crystal; space group; theory; isotropic shear modulus [GPa]; isotropic Young's modulus [GPa]; isotropic Poisson's ratio; elastic constant C11 [GPa]; elastic constant C12 [GPa]; elastic constant C13 [GPa]; measured
antifluorite Mg2Sn; -; BEEF-vdW; 27.7; 67.2; 0.213; 68.5; 24.2; 24.2; shear modulus 34.2 GPa (Voigt average from measured stiffnesses), C11 82.4 GPa (300 K), C12 20.8 GPa (sound velocities)
spinel ZnFe2O4; Fd-3m; revPBE; 57.5; 152; 0.326; 198; 120; 120; shear modulus 62.5 GPa (single crystal, Hill average of ultrasonic elastic constants of Watanabe et al.), C11 233.8 GPa (single crystal, 0 K, ultrasound velocity), C12 148.4 GPa (ultrasonic phase comparison)